Simulation summary

Calculations on CdICl in P2₁/m, monoclinic with DFT-r2SCAN yield a r2SCAN gap without SOC of 2.97 eV. With DFT-r2SCAN, we obtain for CuP₃O₈ in C2/m, monoclinic a r2SCAN gap without SOC of 2.68 eV. With DFT-r2SCAN, we obtain for Na2BaCeBr8 in P2/m a r2SCAN gap without SOC of 0.33 eV. With DFT-r2SCAN, we obtain for SrFrAs in P4/nmm, tetragonal a r2SCAN gap without SOC of 1.20 eV. With DFT-r2SCAN, we obtain for ScCaF₅ in C2/c, monoclinic a r2SCAN gap without SOC of 7.22 eV. With DFT-r2SCAN, we obtain for SrSbO₃ in P2₁/c, monoclinic a r2SCAN gap without SOC of 1.47 eV. Calculations on YLaNa₂Te₄ in P2/m, monoclinic with DFT-r2SCAN yield a r2SCAN gap without SOC of 1.66 eV. Calculations on Rh₅RbS₈ in C2/m, monoclinic with DFT-r2SCAN yield a r2SCAN gap without SOC of 0.68 eV. Calculations on In₃RbS₅ in P2/m, monoclinic with DFT-r2SCAN yield a r2SCAN gap without SOC of 1.62 eV. With DFT-r2SCAN, we obtain for NiRb₆Si₂O₈ in P1̄, triclinic a r2SCAN gap without SOC of 1.92 eV. Calculations on NbYO₄ in I4₁/amd, tetragonal with DFT-r2SCAN yield a r2SCAN gap without SOC of 4.61 eV. As measured, NbYO4 (monoclinic fergusonite, C2/c) has a band gap of 4.55 eV (powder, UV-vis diffuse reflectance). With DFT-r2SCAN, we obtain for La3AuSnS7 in P63 a r2SCAN gap without SOC of 2.26 eV.